Crystal & Method & Highest spin magnetic moment among all atomic sites [μB] & experiment \\
\hline
β-MnO$_2$ & HSE06 hybrid DFT & 2.514 & ordered moment = 2.34 μB (rutile, for Mn, neutron scattering) \\